Lattice constant a: calculated and measured

C15 NaPt2 (Fd-3m). Calculations give 7.508 Å with DFT (r2SCAN), 7.576 Å with DFT (PBE) and 7.476 Å with DFT (PBEsol). In the lab it is 7.48 Å (C15 Cu2Mg type) and 7.482 Å (diffraction).

Ni2P (P-62m). Calculations give 5.752 Å with DFT (LDA), 5.793 Å with r2SCAN+D4, 5.881 Å with DFT (PBE), 5.81 Å with DFT (r2SCAN) and 5.807 Å with PBE0. Measurements give 5.864 Å (Fe2P type, annealed at 850 C, XRD), 5.86 Å (C22 type), 5.85 Å (Fe2P type) and 5.861 Å (Ni2P type, 298 K, powder XRD).

CaMn3V4O12 (Im-3). Calculations give 7.433 Å with DFT (PBE) and 7.374 Å with DFT (r2SCAN). Experiment gives 7.408 Å (powder, X-ray diffraction).

GaI3O9 (P63). Calculations give 9.056 Å with DFT (PBEsol), 9.216 Å with DFT (PBE) and 9.126 Å with DFT (r2SCAN). Experiment gives 9.092 Å (290 K, diffraction).

Cs2NaTiCl6 (Fm-3m). Calculations give 10.4 Å with DFT (r2SCAN). Experiment gives 10.394 Å (X-ray powder diffraction).

NpAsSe (P4/nmm). Calculations give 3.911 Å with DFT (PBEsol). Experiment gives 3.972 Å (ZrSiS type).

vacancy-ordered double perovskite Cs2GeCl6. Calculations give 10.49 Å with hybrid DFT (HSE06) and 10.58 Å with DFT (PBE). Measurements give 10.21 Å (I1_1).

LiTl2FeF6 (Fm-3m). Calculations give 8.391 Å with PBE+U, 8.238 Å with DFT (r2SCAN) and 8.345 Å with hybrid DFT (HSE06). In the lab it is 8.329 Å (cubic elpasolite, high-pressure form).

CaCu3Ge4O12 (Im-3). Calculations give 7.211 Å with hybrid DFT (HSE06). Measurements give 7.202 Å (CaCu3Mn4O12 type, X-ray diffraction) and 7.209 Å (295 K, powder X-ray diffraction).

YCu2Ge2 (I4/mmm). Calculations give 4.033 Å with DFT (r2SCAN) and 4.004 Å with DFT (PBEsol). Experiment gives 4.035 Å (CeAl2Ga2 type).

Ba4Ag3Ge20 (Pm-3n). Calculations give 11 Å with DFT (PBE), 10.9 Å with hybrid DFT (HSE06), 10.8 Å with DFT (PBEsol), 10.88 Å with DFT (r2SCAN) and 10.69 Å with DFT (LDA). In the lab it is 10.847 Å (clathrate type I, 298 K).

MnGaGe (P4/nmm). Calculations give 3.879 Å with DFT (PBEsol), 4.014 Å with DFT (r2SCAN) and 3.943 Å with DFT (PBE). In the lab it is 3.963 Å (Cu2Sb type) and 3.966 Å.

SrCo2Al9 (P6/mmm). Calculations give 7.905 Å with DFT (PBE) and 7.845 Å with DFT (r2SCAN). Experiment gives 7.91 Å (single crystal, X-ray diffraction) and 7.899 Å (powder XRD).

BaMnCO3F2 (P63/m). Calculations give 4.915 Å with DFT (r2SCAN) and 4.924 Å with hybrid DFT (HSE06). Measurements give 4.912 Å (diffraction).

SmSI (R-3m). Calculations give 4.58 Å with rev-vdW-DF2. Measurements give 4.54 Å (rhombohedral, single crystal, X-ray diffraction).

Ta4AlC3 MAX phase. Calculations give 3.077 Å with DFT (PBEsol), 3.081 Å with hybrid DFT (HSE06), 3.081 Å with PBE0, 3.137 Å with DFT (PBE) and 3.125 Å with DFT (r2SCAN). In the lab it is 3.087 Å (β (413 MAX phase)).